alpha-WO₃ [P4/ncc, No. 130], +1.2% uniaxial deformation along [100]
functional: PBEsol
mean atomic volume: 14.0 Å³/atom
experiment: unstrained WO3 (P4/ncc): volume 13.74 Å³/atom (diffraction)

Sr₆ZnIn [Cmmm, No. 65]
functional: SevenNet-l3i5 (machine-learned potential)
lowest zone-center optical phonon frequency (negative if imaginary): 41.17 cm^-1

RbAgRuCl6 [P312]
functional: r2SCAN
mean atomic volume: 30.2 Å³/atom

C₉H₆FeO₈ [P1̄, No. 2]
functional: HSE06+D3(BJ)
calculated energy band gap: 3.66 eV

C₄H₁₂F₄O₂Te₂Ge₂ [P1̄, No. 2], at p = 4.5 GPa
functional: r2SCAN+rVV10
electron band mass: 0.67 m_e

P [R3̄m, No. 166]
functional: r2SCAN+D3(BJ)
mean atomic volume: 25.6 Å³/atom
experiment: P (Cmce): volume 19.03 Å³/atom (293 K, diffraction)

ordered Cu₂Zn₀.₅Cd₀.₅SnS₄ [C2, No. 5], biaxially strained by +1% in the (001) plane
functional: PBEsol
elastic strain energy: 1.427 meV/atom
mean in-plane stress (negative in compression): 1.221 GPa

FeCo3 [P63/mmc]
functional: r2SCAN
near-Fermi-level density of states (DOS, window half-width ≈ 0.2 eV): 1.074 states/eV per atom
near-EF spin polarization: -77.05 %
maximum spin magnetic moment on a single atom: 2.952 μB

Y2BiS [Fd-3m]
functional: PBEsol
near-Fermi-level density of states (DOS, window half-width ≈ 0.4 eV): 0.371 states/eV per atom

NiPt5 [P4/mmm]
functional: r2SCAN+SOC
near-Fermi-level density of states (DOS, window half-width ≈ 0.2 eV): 1.210 states/eV per atom
maximum spin magnetic moment on a single atom: 0.957 μB
max. abs. orbital moment on a single atom: 0.060 μB

Bi2TaVO8 [P2/c]
functional: revTPSS
calculated energy band gap: 2.69 eV

CuFe₂CoNi [P4mm, No. 99]
functional: PBEsol
mean atomic volume: 10.9 Å³/atom

In₃GaAl₃Sb₇ [R3m, No. 160]
functional: PET-OMAD-S+D3(BJ) (machine-learned potential)
remark: without LO-TO splitting
highest Γ-point phonon frequency: 326 cm^-1

V₂NbIr₃ [P4/mmm, No. 123]
functional: HSE06
calculated energy band gap: 0.00 eV

Zn₂SnTe₄ [I4̄2m, No. 121]
functional: PET-OMAD-S (machine-learned potential)
C11: -110.5 GPa
C12: -137.4 GPa
C13: 74.62 GPa
C33: 49.89 GPa
C44: 24.94 GPa

CaGeBr6 [Fm-3m], on the lattice of SrGeBr6
functional: HSE12
calculated energy band gap: 1.24 eV

Mn₄Co₂GaSi [P4̄m2, No. 115], biaxially strained by -1.2% in the (001) plane
functional: PBEsol+DMFT
long-time d-shell moment in the paramagnet (maximum over sites): 2.688 μB
largest instantaneous d-shell magnetic moment: 3.047 μB

InS [Fm3̄m, No. 225], at p = 1.5 GPa
functional: SCAN
near-Fermi-level density of states (DOS, window half-width ≈ 0.2 eV): 0.457 states/eV per atom
avg. Fermi velocity vF: 8.165 10⁵ m/s
enthalpy difference with respect to the I4/mmm structure: 136.2 meV/atom

ordered MgHf₀.₅Ti₀.₅N₂ [P1̄, No. 2], P1̄ ordered phase
functional: PBEsol
formation enthalpy: -1.54 eV per atom

MnCo4Al5 [P4/mmm]
functional: AM05
near-Fermi-level density of states (DOS, window half-width ≈ 0.2 eV): 0.479 states/eV per atom
near-EF spin polarization: -17.54 %
maximum spin magnetic moment on a single atom: 1.902 μB

KBe2BO3F2 [R-3c], +4.5% shear strain between [11-20] and [0001]
functional: r2SCAN
calculated energy band gap: 6.95 eV
experiment: unstrained KBe2BO3F2 (R32): optical gap 9.7 eV (7 K, lowest)

ordered Ta₀.₂Nb₀.₈Ru [P2/m, No. 10], uniaxial [001] strain of +2.4%, laterally clamped
functional: PET-OMat-S (machine-learned potential)
elastic strain energy: 9.216 meV/atom
axial stress under uniaxial loading (tensile positive): 7.476 GPa

ordered Hg₀.₂Zn₀.₈S₀.₆Se₀.₄ [Imm2, No. 44], biaxially strained by +1.2% in the (100) plane
functional: r2SCAN
mean atomic volume: 22.3 Å³/atom

MgAg2GeSe4 [Ama2]
functional: sX-LDA
median optical transition energy: 5.196 eV